* tetragonal CdLiCsTe$_{2}$ [I$\bar{4}$m2]: HSE06 calculated energy band gap 2.4 eV
* BaGa2Ge2 [I4/mmm], (100) surface, 13.4 Å film: PBEsol calculated energy band gap 0.0 eV
* orthorhombic AlMo$_{5}$Nb$_{6}$ [Immm]: HSE06 calculated energy band gap 0.0 eV
* tetragonal Ga$_{5}$InFe$_{2}$Sc$_{8}$ [I4/mmm]: HSE06 calculated energy band gap 0.0 eV
* tetragonal AgBF$_{5}$ [P4/n]: HSE06 calculated energy band gap 0.0 eV
* cubic Ir$_{6}$ZrHfB [F$\bar{4}$3m]: r2SCAN calculated energy band gap 0.0 eV
* γ-PbCsI$_{3}$ [Pnma], (001) surface plane, 8.8 Å thick: HSE12 calculated energy band gap 3.6 eV
* Ca6HfSe5S3 [Fmm2]: evGW0@r²SCAN calculated energy band gap 3.7 eV
* tetragonal VPO$_{5}$ [P4/nmm]: HSE06 calculated energy band gap 3.1 eV
* Hf2ZnIn [P4/mmm], (110) surface, 6.4 Å film: HISS calculated energy band gap 0.0 eV
* monoclinic GaZn$_{8}$Ag$_{2}$ [C2/m], (001) surface plane, 19.0 Å thick: r²SCAN+rVV10 calculated energy band gap 0.0 eV
* MoVTa$_{4}$, (110) film, thickness: approx. 9 Å: HSE06 calculated energy band gap 0.0 eV
* alpha-TeO$_{2}$ [P4$_{1}$2$_{1}$2]: HISS calculated energy band gap 4.6 eV [expt.: band gap 3.69 eV (powder, 295 K, diffuse reflectance)]
* tetragonal Zn$_{2}$CdO$_{3}$ [I$\bar{4}$m2]: HISS calculated energy band gap 2.5 eV
* BaMnN3, (100) film, about 8 Å thick (on the ordered crystal's own axes), with Re for the outermost Mn: HISS calculated energy band gap 0.0 eV
* In2Ga3P2Sb3 [Cm], (010) surface, 6.4 Å film: HSE06 calculated energy band gap 0.8 eV
* monoclinic In$_{2}$Cu$_{2}$Sb [C2/m], (110) surface plane, 10.5 Å thick: r2SCAN calculated energy band gap 0.0 eV
* monoclinic Zn$_{4}$Cd$_{4}$Te$_{3}$S$_{5}$ [Cm]: HSE06 calculated energy band gap 1.6 eV
* MgNiSi [Pnma], (010) surface, 5.9 Å film: HSE12s calculated energy band gap 0.0 eV
* orthorhombic GePtO$_{4}$ [Cmmm]: HISS calculated energy band gap 2.6 eV
* orthorhombic Sn$_{2}$SrTe$_{3}$ [Pmc2$_{1}$], (110) surface plane, 8.0 Å thick: HSE06 calculated energy band gap 1.4 eV
* tetragonal Al$_{3}$ZnCo$_{2}$ [P4/mmm]: optB86b-vdW calculated energy band gap 0.0 eV
* orthorhombic Cd$_{2}$Mg$_{2}$SeTe$_{3}$ [Amm2]: PBEsol+D3(BJ) calculated energy band gap 1.1 eV
* Ti4AlC2S [P-6m2], (11-20) surface, 4.7 Å film: HSE06 calculated energy band gap 0.0 eV